Sn2Pb3Ge5 (tin lead germanide) (space group C2, No. 5) by PBE+D3(BJ) -> density of states within about 0.4 eV of the Fermi level 0.128 states/eV per atom
V2CSi (space group R-3m, No. 166) by PET-OMAD-S (machine-learned potential) -> volume 11.2 Å³ per atom
Sn3Te2Se4, freestanding sheet by PBE -> work function 5.26 eV
Pd-Sn compound PdSn4 (space group Ccce, No. 68) by PBEsol -> volume 23.6 Å³ per atom [experiment: volume 23.55 Å³/atom (diffraction)]